t-ZrO2, +3% uniaxial strain along [110]; DFT-PBEsol; ⟨ε_⊥⟩: -0.532 %
Mo2RuNb (Fm-3m, no. 225); DFT-PBE; N(E) within ~0.2 eV of E_F: 1.229 states/eV per atom; G_VRH: 91.49 GPa; VRH Young's modulus: 244.0 GPa; single-crystal elastic constant C11: 367.7 GPa; single-crystal elastic constant C12: 182.0 GPa; single-crystal elastic constant C44: 90.59 GPa
TiZrSn2O6 (R3m, no. 160); MACE-MPA-0 (machine-learned potential); incompressibility: 97 GPa
Sn2Ni3PtSi2 (Pm, no. 6); SevenNet-l3i5 (machine-learned potential); mean atomic volume: 15.2 A^3/atom
BiMn (P6_3/mmc, no. 194); DFT-PBEsol; lowest optical phonon frequency at Γ (imaginary shown as negative): 90.85 1/cm
NiPtTi2Si4 (Pm, no. 6), -0.8% biaxial strain in the (001) plane; DFT-PBE; mean atomic volume: 14.8 A^3/atom
Zn2CdNi (P4/mmm, no. 123); revTPSS; N(E) within ~0.2 eV of E_F: 0.386 states/eV per atom
CoSbO4 (I-4m2, no. 119), +0.8% biaxial strain in the (100) plane; DFT-PBE (remark: doubtful); net magnetic moment μ: 0.17 μ_B/atom
vacancy-ordered double perovskite Cs2TeI6; MACE-MPA-0 (machine-learned potential); formation energy per atom: -1.00 eV per atom
TiO2 (P3221), -0.8% biaxial strain in the (0001) plane; LAK; strain energy: 0.621 meV/atom; average in-plane stress (tensile positive): -0.559 GPa
chalcopyrite MgGeP2; DFT-PBE; ρ: 2.925 g/cm³; mean NN distance: 2.405 Å; a: 5.798 Å; lattice constant c: 10.73 Å; ⟨d_NN⟩ (Mg site, 4-fold coordination): 2.551 Å [experiment: MgGeP2 (sphalerite, F-43m): density = 2.92 g/cm³ (298 K, X-ray)]
MnCaSSe (Cm, no. 8), -1.6% uniaxial strain along [100]; AM05; highest spin moment of any atom: 4.242 μ_B
TiCaCl5 (C2/c, no. 15); PET-OMat-S (machine-learned potential) (remark: without LO-TO splitting); highest optical phonon frequency at Γ: 327 1/cm
AuIn4 (C2/m), -1% biaxial strain in the (100) plane; DFT-PBE; N(E) within ~0.2 eV of E_F: 0.395 states/eV per atom
Sr2CdP2 (Ibam); PBE+D3; calculated minimum direct band gap: 1.008 eV
fluorite HfO2; DFT-PBE; formation energy per atom: -3.48 eV per atom [experiment: HfO2 (monoclinic, P21/c): formation enthalpy = -1144.7 kJ/mol, or -3.9547 eV/atom (298 K)]
BeIBr (Ima2, no. 46), -2.4% biaxial strain in the (001) plane; r2SCAN+D3(BJ); strain energy: 2.967 meV/atom; average in-plane stress (tensile positive): -0.659 GPa
LiV2O4 (P21/m); vdW-DF; mean atomic volume: 11.5 A^3/atom [experiment: LiV2O4 (Fd-3m): volume = 10.00 Å³/atom (295 K, diffraction)]
HfZrN2 (P-6m2), P-6m2 order with 17% unlike pairs; PET-MAD-S 1.6 (machine-learned potential); mean atomic volume: 11.8 A^3/atom
BaLaFe2O6 (Fm-3m), -3% uniaxial strain along [111]; DFT-PBE; calculated VBM–CBM gap: 0.00 eV
WTa (Cmmm); MACE-MPA-0 (machine-learned potential); mean atomic volume: 17.0 A^3/atom
AlGaO3 (Pnma), on the lattice of ScGaO3; DFT (LDA); calculated minimum direct band gap: 1.735 eV [experiment: AlGaO3 (alloy, R-3c): band gap = 6.45 eV (film, XPS energy-loss onset)]
β-GaCuO2, -1.5% biaxial strain in the (100) plane, other dimensions held; PET-OMat-S (machine-learned potential); strain energy: 4.161 meV/atom; average in-plane stress (tensile positive): -3.768 GPa
GaN, +1% biaxial strain in the (0001) plane; Tersoff (force field); strain energy: 2.970 meV/atom; average in-plane stress (tensile positive): 4.125 GPa
beta-Si3N4 (P63/m), +2% biaxial strain in the (0001) plane; RPBE (remark: doubtful); electron effective mass: 0.73 m0 [experiment: Si3N4 (amorphous): electron mass = 0.5 m_e (film, approximate value)]
Pd; optB88-vdW; incompressibility: 170 GPa [experiment: bulk modulus = 181 GPa]
InNaCl4 (P3m1, no. 156); DFT (LDA) (remark: doubtful); lowest optical phonon frequency at Γ (imaginary shown as negative): 62.60 1/cm
YSbTe4 (P-6m2), at 1.5 GPa; DFT-PBE; N(E) within ~0.2 eV of E_F: 0.571 states/eV per atom
Fe5B2Ge (I4/mcm, no. 140); DFT-PBE; formation energy per atom: -0.23 eV per atom
Al5In2BN8 (P3m1, no. 156); DFT-PBE; mean atomic volume: 11.3 A^3/atom
Zn5MgSTe5 (P3m1, no. 156), on the lattice of CdZn5STe5; DFT-r2SCAN; single-crystal elastic constant C33: 98.35 GPa; single-crystal elastic constant C44: 17.51 GPa; Poisson's ratio from the Hill-averaged bulk and shear moduli: 0.303; polycrystalline longitudinal sound velocity: 3.892 km s⁻¹; aggregate shear-wave velocity V_S: 2.067 km s⁻¹; Debye temperature (elastic): 226.3 K
3C-SiC (F-43m, no. 216); PBE0@PBE; calculated VBM–CBM gap: 2.91 eV [experiment: band gap = 2.23 eV (3C, 300 K)]